YAlSi (Cmcm): calculated and measured properties

Volume
- calculated, a learned potential, on a structure that the potential relaxed and DFT didn't, by a learned potential, on a structure that it relaxed and DFT didn't: 20.59 Å³/atom
- measured: 19.57 Å³/atom (diffraction)